Computed values

Within PBEsol, Ir1 Ru1 (P4/nmm, No. 129) is found to have a room-temperature resistivity of 7.3 μΩ cm.

Within PBEsol, BaPdSe2O6 (C2/c) is found to have a frequency of the lowest Γ-point optical mode (negative values denote imaginary frequencies) of 30.43 cm^-1, an average ε∞ of 4.025 and a mean long-wavelength refractive index of 2.006.

Cu2 Ge1 Si1 Y1 (I4mm, No. 107) was studied in AM05, where its density of states within about 0.2 eV of the Fermi energy equals 0.229 states/eV per atom, its isotropic shear modulus μ (Hill approximation) equals 71.53 GPa, its Young's modulus E in the Hill approximation equals 180.2 GPa, its single-crystal elastic constant C11 equals 215.9 GPa, its single-crystal elastic constant C12 equals 57.61 GPa and its single-crystal elastic constant C13 equals 92.26 GPa.

Al1 As3 In2 (Cm, No. 8) was studied in PBEsol, where its calculated density equals 6.113 g cm⁻³, its avg. NN distance rNN equals 2.625 Å, its lattice constant a equals 5.568 Å, its lattice parameter b equals 5.560 Å, its c equals 8.448 Å and its conventional unit cell angle β equals 90.03 °.

Within PBEsol, I5 Na4 Tl1 (Immm, No. 71) (remark: without LO-TO splitting) is found to have a highest optical phonon frequency at Γ of 156 cm^-1.

TaNb2Au6Pb3 (Cmmm) was studied in PBEsol, where its B0 equals 112 GPa.

Within PBEsol, Cu1 Pd1 Ti1 (I4mm, No. 107) is found to have a single-crystal elastic constant C13 of 125.5 GPa, a single-crystal elastic constant C33 of 312.9 GPa, a single-crystal elastic constant C44 of 82.00 GPa, a directionally averaged bare plasma frequency of 3.600 eV, a basal-plane Drude plasma energy ħω_p of 3.803 eV and a free-carrier plasma energy in the c direction of 3.157 eV.

Within PET-OMat-S (machine-learned potential), Ti3TaAl2C2 (P3m1) is found to have an E_form of -0.71 eV/atom.

Within PET-OMAD-S+D3(BJ) (machine-learned potential), Al2 Ca1 S4 (R-3m, No. 166) is found to have a frequency of the lowest Γ-point optical mode (negative values denote imaginary frequencies) of 65.83 cm^-1.

Within r2SCAN, Pb3Zn2Se2Te3 (Cm) is found to have a B0 of 23 GPa.

Within WC, In3GaBi4 (P-4m2) is found to have a density of states within about 0.2 eV of the Fermi energy of 0.145 states/eV per atom.

Within HSE12s+SOC, O1 Ta6 (C2/m, No. 12) (+2.4% (001) biaxial strain, out-of-plane dimension fixed) is found to have a density of states within about 0.2 eV of the Fermi energy of 0.443 states/eV per atom, a strain energy per atom of 29.21 meV/atom and an average in-plane stress (tensile positive) of 11.39 GPa.

β-BeO was studied in PBEsol+D3, where its mean atomic volume equals 7.2 Å^3/atom. Experimentally, it has a volume of 6.97 Å³/atom (diffraction).

La6Te4SO (C2/m) (at 4 GPa) was studied in r2SCAN, where its frequency of the lowest Γ-point optical mode (negative values denote imaginary frequencies) equals 53.83 cm^-1.

Within PBEsol, RhAsSe (P213) is found to have a calculated minimum direct band gap of 1.322 eV.

Cd2 Pb1 S1 Se2 (P-3m1, No. 164) was studied in r2SCAN, where its calculated density equals 7.146 g cm⁻³, its avg. NN distance rNN equals 2.851 Å, its lattice constant a equals 4.075 Å, its c equals 10.05 Å and its mean distance d_avg of the 6 nearest atoms from the Cd site equals 2.816 Å.